Calculated properties

Compound  Symmetry  System  Theory  Remark  Result  experiment
In₃Te₄  #166  -  r2SCAN+D3(BJ)  -  cell length a 4.269 Å; c-axis length 41.28 Å; D_calc 6.536 g/cm3; average nearest-neighbor distance 2.932 Å; smallest first-neighbour distance of indium 2.864 Å; largest In–ligand distance in the first coordination shell 3.215 Å  a = 4.27, c = 40.9 Å (hR7)
PbHgSe₂  #8  at 4 GPa  DFT-PBEsol  -  lowest zone-center optical phonon frequency (negative if imaginary) 20.86 1/cm  -
MgBaO₂  #62  -  DFT-PBEsol  -  atomic volume 15.4 Å^3/atom  -
Ti₂Hf₂CN₃  #164  -  DFT-r2SCAN  -  D_calc 9.729 g/cm3; average nearest-neighbor distance 2.194 Å; cell length a 3.068 Å; c-axis length 10.61 Å; average nearest-neighbor distance at the 6-coordinate Ti site 2.171 Å  -
SnCuScS₃  #11  -  SG4  -  atomic volume 18.5 Å^3/atom  -
hexagonal TiB₂  -  [112̄0] axis strained uniaxially by -0.75%  PBEsol+DMFT  -  largest local d moment surviving at long times in the paramagnet 0.000 μB; largest unscreened (instantaneous) d-shell local moment 1.552 μB; quasiparticle mass enhancement factor m*/mb 1.085  -
AcRbS₂  #194  -  r2SCAN+D4  without LO-TO splitting  highest Γ-point phonon frequency 254 1/cm  -
TaPt3  Pm-3m  -  DFT-HSE06  doubtful: it includes the strain energy of another functional's geometry  enthalpy of formation -0.66 eV per atom  -
TaCu₃S₃Se  #160  -  DFT-PBEsol  -  zero-frequency electronic refractive index (directional average) 2.599; birefringence (ne − no) 0.009  -
IrY₂Si  #38  [001] axis strained uniaxially by -1%  DFT-r2SCAN  without LO-TO splitting  highest Γ-point phonon frequency 327 1/cm  -
chalcopyrite ZnSnN2  I-42d  at 2.5 GPa  r2SCAN+D3(BJ)-ATM  -  atomic volume 13.2 Å^3/atom  -
LaPdSb  F-43m  -  DFT-HSE06  -  cell length a 6.810 Å; D_calc 7.719 g/cm3; average nearest-neighbor distance 2.949 Å  -
wurtzite CdTe  P63mc  -  B1WC  without LO-TO splitting  highest Γ-point phonon frequency 150 1/cm  CdTe (F-43m): highest zone-centre phonon 141 cm⁻¹ (Raman scattering)
AuInSn2  P4/mmm  -  DFT-r2SCAN  -  enthalpy of formation 0.06 eV per atom  -
CdNi₂Ba  #166  -  DFT-PBEsol  -  atomic volume 22.1 Å^3/atom  -
InSH  #187  -  DFT (LDA)  -  electronic DOS in a window of about ±0.2 eV centered on the Fermi energy 0.310 states/eV per atom; mean Fermi velocity ⟨vF⟩ 5.557 10⁵ m/s  -